r2SCAN+rVV10 predicts that trigonal AlP<sub>3</sub>O<sub>9</sub> (P-3c1, No. 165) has a calculated band gap of 6.52 eV.

HSE06 gives monoclinic Pb<sub>3</sub>BeO<sub>4</sub> (P2<sub>1</sub>, No. 4) a calculated band gap of 2.80 eV.

PBEsol gives rhombohedral CsMoCl<sub>6</sub> (R-3m, No. 166) a calculated band gap of 0.00 eV.

HSE06 predicts that cubic Cs<sub>2</sub>AgTcCl<sub>6</sub> (Fm-3m, No. 225) has a calculated band gap of 1.65 eV.

HSE06 gives K3AgS2 (Ibam) a calculated band gap of 3.20 eV.

HSEsol gives rhombohedral KLiCd<sub>3</sub>S<sub>4</sub> (R3m, No. 160) a calculated band gap of 2.25 eV.

As measured, Tl2CdSe4 (I-4) has a band gap of 0.84 eV (thiogallate type). G0W0 with spin-orbit coupling predicts that Tl2CdSe4 (I-4) has a calculated band gap of 0.84 eV.

r2SCAN gives orthorhombic CsYNb<sub>2</sub>O<sub>7</sub> (Amm2, No. 38) a calculated band gap of 2.41 eV.

HSE06 predicts that cubic K2SnBr6 (Fm-3m) has a calculated band gap of 2.01 eV.

r2SCAN predicts that tetragonal BaNi<sub>2</sub>Si<sub>4</sub> (I4/mmm, No. 139) has a calculated band gap of 0.00 eV.

HSE06 gives TlBaI3 (Cmcm) a calculated band gap of 4.07 eV.

r2SCAN gives tetragonal VMnPd<sub>2</sub> (I4/mmm, No. 139) a calculated band gap of 0.00 eV.

Experiment gives Ba2CaWO6 (I4/m) an optical gap of 3.6 eV (at room temperature, from the onset of optical absorption). HSE06 gives tetragonal Ba<sub>2</sub>CaWO<sub>6</sub> (I4/m, No. 87) a calculated band gap of 4.40 eV.

HSE06 gives tetragonal Pd<sub>2</sub>OCl<sub>2</sub> (I4<sub>1</sub>/amd, No. 141) a calculated band gap of 2.49 eV.

HSE06 predicts that orthorhombic TlHg<sub>2</sub>ScF<sub>6</sub> (Pmmm, No. 47) has a calculated band gap of 2.80 eV.

HSE06 predicts that tetragonal AgPbSF (P4bm, No. 100) has a calculated band gap of 2.42 eV.

r2SCAN+U gives orthorhombic CaCo<sub>4</sub>O<sub>5</sub> (Pbcn, No. 60) a calculated band gap of 1.57 eV.

r2SCAN gives tetragonal FeSb<sub>2</sub>O<sub>6</sub> (P4<sub>2</sub>/mnm, No. 136) a calculated band gap of 0.00 eV.

HSE06 gives trigonal KNi<sub>2</sub>AlO<sub>6</sub> (P-31m, No. 162) a calculated band gap of 3.30 eV.

HSE06 gives rhombohedral KNdO<sub>2</sub> (R-3m, No. 166) (remark: 4f levels left out) a calculated band gap of 5.17 eV.

HSEsol predicts that NaAgBr4 (P21/c) has a calculated band gap of 1.37 eV.

In experiments on HfGe2 (Cmcm), the band gap is 0 eV (a metal, no gap). PBE predicts that ZrSi2-type HfGe<sub>2</sub> has a calculated band gap of 0.00 eV.

r2SCAN+rVV10 gives cubic Rb<sub>2</sub>UHfSe<sub>6</sub> (Fm-3m, No. 225) a calculated band gap of 0.00 eV.

HSE06 predicts that tetragonal SrLuAlO<sub>4</sub> (I4mm, No. 107) has a calculated band gap of 5.50 eV.

HSE06 predicts that rhombohedral Rb<sub>3</sub>Cu<sub>3</sub>P<sub>2</sub> (R-3m, No. 166) has a calculated band gap of 2.10 eV.

In experiments on NaSnP (P63mc), the optical gap is 0.95 eV (from a Tauc plot for an indirect gap, at an unstated temperature, by diffuse reflectance). HSEsol predicts that hexagonal NaSnP (P6<sub>3</sub>mc, No. 186) has a calculated band gap of 1.10 eV.

evGW0 gives orthorhombic CaH(BH<sub>4</sub>) (Pmn2<sub>1</sub>, No. 31) a calculated band gap of 6.21 eV.

HSE06+D3 predicts that monoclinic LiAuS<sub>2</sub> (C2/m, No. 12) has a calculated band gap of 1.35 eV.

r2SCAN predicts that Y4Ag4O9 (Pm) has a calculated band gap of 0.63 eV.

HSE06 predicts that HfNbSCl7 (C2) has a calculated band gap of 2.33 eV.

HSE06 predicts that tetragonal Li<sub>2</sub>MgZnSb<sub>2</sub> (P-4m2, No. 115) has a calculated band gap of 1.54 eV.

r2SCAN gives Pb2CoWO6 (lead cobalt tungstate) (C2/m, monoclinic) a calculated band gap of 0.98 eV.